Mg1 O5 Te2 [Pbcn]
functional: r²SCAN+D3
volume: 14.3 Å³ per atom
measured: volume = 14.44 Å³/atom (295 K, diffraction)

C40 NbSi2
functional: HSE06+D3
volume: 13.8 Å³ per atom
measured: volume = 14.60 Å³/atom (diffraction)